Calculated properties

## orthorhombic potassium sulphate
HSE06+D3 results
calculated electronic band gap: 7.56 eV

## triclinic copper tungstate (space group P-1, no. 2)
PBEsol results
calculated electronic band gap: 0.53 eV
experiment: band gap 2.3 eV (triclinic, wolframite-related, 300 K, optical absorption)

## zinc-blende aluminum phosphide (space group F-43m, no. 216), on the r2SCAN structure
QSGW results
calculated electronic band gap: 2.99 eV
experiment: band gap 2.5 eV (0 K)

## villiaumite (sodium fluoride), on the r2SCAN structure
r²SCAN's gap plus its shift to 300 K, by r²SCAN's harmonic phonons, and in part a learned potential's expansion of a structure that it relaxed and DFT didn't results
calculated electronic band gap: 6.09 eV
experiment: band gap 11.5 eV (approximate value)